alpha-Cd3As2 (I41/acd): calculated and measured properties

Band gap. Calculations give 0.00 eV with revPBE, 0.00 eV with LDA, 0.00 eV with revTPSS, 0.00 eV with BLYP, 0.53 eV with PBE0, 0.00 eV with SCAN, 0.00 eV with MS2, 0.00 eV with RPBE, 0.00 eV with rev-vdW-DF2, 0.00 eV with r²SCAN, 0.00 eV with r2SCAN+D3, 0.00 eV with AM05, 0.00 eV with PBEsol and 0.00 eV with PBE. Experiment gives 0.2 eV (optical gap, 5 K, infrared reflectivity) and 0.08 eV (optical gap, 5 K, infrared reflectivity).

Lattice constant c. Calculations give 25.95 Å with PBE, 25.62 Å with r²SCAN, 25.14 Å with LDA, 25.53 Å with PBE+D3, 25.65 Å with optB86b-vdW, 26.88 Å with vdW-DF2, 25.49 Å with vdW-DF-cx, 25.43 Å with PBEsol, 25.4 Å with PBE0, 25.41 Å with OFR2, 26.31 Å with RPBE, 25 Å with revPBE+D3, 25.43 Å with revTPSS and 26.2 Å with BEEF-vdW. Measurements give 25.48 Å (α, body-centered tetragonal, single crystal, X-ray Weissenberg photographs) and 25.427 Å (low-temperature tetragonal, ordered defect antifluorite, single crystal, 100 K, single-crystal X-ray diffraction).